Computed values

FeIn3O6 (Ia-3) by r2SCAN+U → formation energy -1.84 eV/atom
SrTl3 (Fm-3m) by DFT-PBEsol → formation energy -0.28 eV/atom
hexagonal barium zirconium selenide by r2SCAN+rVV10 → formation energy -1.89 eV/atom
K2PdH5 (P4/mmm) by DFT (r2SCAN) → formation energy -0.29 eV/atom
KZnSb (Pnma) by HSE06+D3 → formation energy -0.46 eV/atom
aluminum orthovanadate (Cmm2) by r2SCAN+rVV10 → formation energy -2.86 eV/atom
RbCu2VS4 (Ama2) by r2SCAN+rVV10 → formation energy -0.98 eV/atom
TlBiCl2F2 (R-3m) by DFT (r2SCAN) → formation energy -1.78 eV/atom
A15 Nb3Ga by DFT-PBE → formation energy -0.19 eV/atom
gallium monosulfide (Pnnm) by hybrid DFT (HSE06) → formation energy -0.70 eV/atom [experimental value: GaS (P63/mmc): formation enthalpy = -210 kJ/mol (298 K)]
MgCd2P2 (P-3m1) by DFT (r2SCAN) → formation energy -0.32 eV/atom
InI (Cmcm) by r2SCAN+rVV10 → formation energy -0.52 eV/atom [experimental value: formation enthalpy = -116.3 kJ/mol (298 K)]
YCoSi (Pnma) by DFT (r2SCAN) → formation energy -0.66 eV/atom
CsCl-type rubidium chloride by DFT (r2SCAN) → formation energy -2.20 eV/atom [experimental value: RbCl (Fm-3m): formation enthalpy = -439 kJ/mol (298 K)]
AgBiO2 (R-3m) by DFT (r2SCAN) → formation energy -0.76 eV/atom
PbCu2Te3 (P2_1/m) by rev-vdW-DF2 → formation energy -0.11 eV/atom
Co3Cu2Be3Si (I4mm) by DFT (r2SCAN) → formation energy -0.27 eV/atom
KAgZnAs4 (I-4m2) by r2SCAN+rVV10 → formation energy -0.12 eV/atom
Mg2HgAl (P4/mmm) by DFT (r2SCAN) → formation energy -0.05 eV/atom
tin(II) selenide (Pnma) by HSE06+D3 → formation energy -0.51 eV/atom [experimental value: formation enthalpy = -21.7 kcal/mol (298 K, hot-zone calorimetry)]
Ag2ZnTeI2 (P3m1) by r2SCAN+rVV10 → formation energy -0.32 eV/atom
ScAg4 (I4/m) by DFT (r2SCAN) → formation energy -0.19 eV/atom
NiAs-type titanium monoantimonide (P6_3/mmc), no spin by DFT (r2SCAN) → formation energy -0.57 eV/atom [experimental value: TiSb (P63/mmc): formation enthalpy = -126.6 kJ/mol (powder, 298 K, high-temperature direct synthesis calorimetry)]
Na2Nb3O6 (P-62m) by DFT (r2SCAN) → formation energy -2.55 eV/atom
TlTaBr8 (P-1) by r2SCAN+rVV10 → formation energy -0.83 eV/atom
diiron nitride (Pnnm) by DFT (r2SCAN) → formation energy 0.00 eV/atom [experimental value: Fe2N (phase not stated): formation enthalpy = -3.762 kJ/mol (298 K)]
NaMg2AgP (P4/nmm) by r2SCAN+rVV10 → formation energy -0.42 eV/atom
caesium tellurite (P-3m1) by DFT (r2SCAN) → formation energy -1.61 eV/atom
LiGaAl (I4mm) by DFT (r2SCAN) → formation energy -0.14 eV/atom
Mg3ScO3N (P4/mmm) by hybrid DFT (HSE06) → formation energy -2.57 eV/atom
RaHfS3 (P6_3/mmc) by r2SCAN+rVV10 → formation energy -2.10 eV/atom
thallium antimony disulfide (R-3m) by optB86b-vdW → formation energy -0.37 eV/atom